DFT results

Formula, Symmetry, Case, Theory, Remark, Result, measured
wurtzite MgO, P63mc, "(11-20) surface, 5.0 Å film", vdW-DF-C09, -, valence band maximum below the vacuum level 5.14 eV, MgO (Fm-3m): ionisation energy = 9.1 eV (UPS)
MgInAlO4, Imma, "Si substituting for In, 1 in 4", r2SCAN meta-GGA, -, a-axis lattice constant 5.875 Å; cell length b 6.086 Å; unit-cell edge length c 8.426 Å; ⟨d⟩ from the doped site to its 6 NNs 1.817 Å; per-atom volume change ΔV/V_0 -3.359 %, -
ThOSe, "P4/nmm, no. 129", -, r²SCAN+rVV10, -, computed band gap E_g 1.21 eV, "band gap = 1.65 eV (single crystal, single-crystal optical absorption)"
Sn3Ge2, P4/mbm, "(100) surface, 12.0 Å film", GGA-PBE, -, computed band gap E_g 0.00 eV, -
PbSbS2Br, C2/m, "As substituting for S (4-fold site), 1 in 12", GGA-PBEsol, doubtful, substitutional energy 1.52 eV, -
K3NbO8, "I-42m, no. 121", -, PBE0@PBE, -, computed largest energy gap near the Fermi level 5.841 eV; computed highest occupied to lowest unoccupied eigenvalue gap 5.841 eV, -
Co3NiSi8, "Pm-3m, no. 221", "neutral silicon-on-cobalt antisite (Si(Co)), 24-atom cell, from the pure elements", PET-OMat-S (machine-learned potential), -, defect formation enthalpy ΔH_f 3.21 eV, -
NbVO5, Pmn21, "(100) surface, 9.3 Å film", GGA-PBE, -, surface formation energy 0.54 J/m2, -
PdSeS, "P21/c, no. 14", "(001)-oriented surface, 11.6 Å film", GGA-PBEsol, -, avg. NN distance r_NN 2.274 Å; vertical distance between the film's topmost and bottommost nuclei 10.60 Å; min. internuclear distance 2.068 Å, -
YAl2Si2, "P-3m1, no. 164", "(11-20)-oriented surface, 10.4 Å film", r²SCAN+SOC, doubtful: it includes the strain energy of another functional's geometry, surface formation energy 1.15 J/m2, -
ZrNCl, "R-3m, no. 166", "ultrathin sheet, 2 layers", optB88-vdW, -, energy of cleavage 0.32 J/m2, -
In2AlNP2, P3m1, "(11-20) surface, 3.8 Å film", GGA-PBEsol, -, electron affinity 3.79 eV, -
PdSeO3, P21/m, "sheet, 1 layer", GLLB-SC, -, directional harmonic mean hole mass ⟨1/m_h*⟩⁻¹ 2.202 m_0, -
NiCuAl3, P-3m1, -, SevenNet-l3i5 (machine-learned potential), -, bulk modulus B 131 GPa, -
VCoNiSi3, "R3m, no. 160", -, GGA-PBEsol, -, ΔH_f -0.51 eV/atom, -
ordered Hf0.5Ti0.5C, "R-3m, no. 166", "zirconium substitutional on titanium (Zr(Ti)), 1 in 7", PET-MAD-S 1.6 (machine-learned potential), -, substitutional energy 0.22 eV, -